Simulation summary

| Formula | Symmetry | System | Functional | Volume [Å³/atom] | experimental value |
|---|---|---|---|---|---|
| AlBS3 | #15 | - | HSEsol | 15.1 | - |
| Ac2MgSb4 (actinium magnesium antimonide) | #119 | - | r2SCAN+rVV10 | 32.7 | - |
| Rb3FeSe2I2 | #119 | - | r2SCAN+rVV10 | 33.3 | - |
| chalcostibite copper antimony disulfide | #62 | - | r2SCAN | 21.0 | volume = 20.70 Å³/atom (diffraction) |
| LiThFeH5 | P-4m2 | - | r2SCAN | 9.8 | - |
| Cs2PdBr5 (cesium palladium bromide) | #63 | - | r2SCAN+rVV10 | 36.3 | - |
| Na2W3O10 | I4/mmm | - | r2SCAN | 12.2 | - |
| As2P2Te | #19 | non-spin-polarized | r2SCAN | 28.7 | - |